First-principles data

crystal  symmetry  system  functional  remark  calculated smallest direct gap [eV]  experiment
GaAlN2  P3m1  at 5 GPa  WC  -  2.993  -
Sr2HfSnO6  P4/mmm  -  PBEsol  -  3.057  -
ordered In0.5Ga0.5N  P3m1  -4.5% [1-100] uniaxial strain, lateral dimensions fixed  vdW-DF-cx  -  0.194  In0.5Ga0.5N (alloy, wurtzite, P63mc): band gap 1.75 eV (film, 295 K, optical absorption)
potassium lutetium sulfide (KLuS2)  R-3m  pressure: 2 GPa  PBEsol  -  2.807  -
ordered InBr0.5I0.5  Cm  -1% isotropic strain within the (001) plane  LDA  -  0.610  -
spinel magnesium indium oxide  -  -  AM05  -  1.944  -
trigonal lithium niobate  -  initial space group R3c  PBE  -  3.511  smallest direct gap 4.3 eV (single crystal, 298 K, direct transition)
ordered In0.5Al0.5N  P3m1  +1.5% [1-100] uniaxial strain  PBEsol  -  0.892  In0.5Al0.5N (alloy, wurtzite, P63mc): optical gap 2.56 eV (film, sputtered on sapphire, degenerate n-type 10^20-10^21 cm-3, Burstein-Moss shifted)
CuGaW2O8  P2  -1.5% isotropic strain within the (001) plane  PBE  -  0.615  -
GaB3N2P2  Pmm2  -  HSE06@PBE  -  1.369  -
ordered Ge0.375Si0.625  Cmm2  +1.6% [010] uniaxial strain  GW (G0W0 from PBEsol)  -  0.765  -
ordered In0.75Ga0.25N  P3m1  -  HSE06  -  0.839  -
ordered Mg0.5Cd0.5Cl2  -  ultrathin sheet, uniaxial ΔL/L0 = +1% along the in-plane direction orthogonal to a shortest lattice vector  HSE06@PBE  -  5.811  -
ordered Hg0.5Zn0.5SnO3  R3  +2.4% isotropic strain within the (0001) plane  PBEsol  -  0.413  -
half-Heusler LiMgBi  -  -  LDA  -  0.648  band gap 0.4 eV (antifluorite type)
CsBr  P63/mmc  -  PBEsol  doubtful  4.166  CsBr (Pm-3m): band gap 7.3 eV
H2CdO2  P-3m1  -  r2SCAN+D3(BJ)-ATM  -  2.667  -
Tl3VSe4  I-43m  -  GW (G0W0 from PBE)  -  2.613  -
ordered Zr0.5Hf0.5O2  P-4m2  -  PBE  -  4.316  -
GeSi2N4  Pm  +1.5% isotropic strain within the (001) plane  HSE06@PBE  -  5.229  -
Zr2N2O  P21/m  -1.5% isotropic strain within the (001) plane  PBE0@PBE  -  3.382  -
MgScAlO4  R3m  -  PBE  -  4.262  -
LaYAl2O6  R32  -  LDA  -  4.496  -
ordered Na0.8Li0.2Br  I4/mmm  -  PW91  -  4.061  -
HfSSe  -  sheet  LDA  -  0.628  -
ordered Hf0.4Zr0.6S2  -  ultrathin sheet, under an in-plane biaxial strain of +2.4%  HSE06@PBE  -  2.527  -
tetragonal zirconium dioxide  -  -0.75% [110] uniaxial strain  LDA  -  3.996  ZrO2 (tetragonal, P42/nmc): smallest direct gap 5.87 eV (film, nanostructure, 5 nm layers in Al2O3 nanolaminate, Al2O3 absorption subtracted, optical transmission and reflection)
Mg2PBr  P3m1  -2.4% biaxial strain in the (0001) plane  HSE06@PBE  -  2.442  -
MgSnO2  P4mm  -  vdW-DF2  -  2.160  -
chalcopyrite silver aluminium sulfide  -  -  PBE  -  1.881  band gap 3.13 eV (chalcopyrite)
LuGaO3  P63/mmc  -  PBE0@PBE  -  5.028  -
SnPtS2Se2  P-3m1  -  rev-vdW-DF2  -  1.012  -